Calculated properties

C6H8Al2O4 (space group P-1)
functional: B1WC
theoretical bandgap energy: 3.9 eV

Sc6Pd2Ga3Sn (space group I4mm)
functional: HSE06
theoretical bandgap energy: 0.0 eV

InNbPt2 (space group P4/mmm)
functional: TPSS
theoretical bandgap energy: 0.0 eV

K2Ti4O9 (space group C2/m), +2.4% uniaxial strain along [010], other dimensions held
functional: HSE06
theoretical bandgap energy: 4.8 eV
experimental value: unstrained K2Ti4O9 (C2/m): band gap 3.54 eV (optical absorption edge)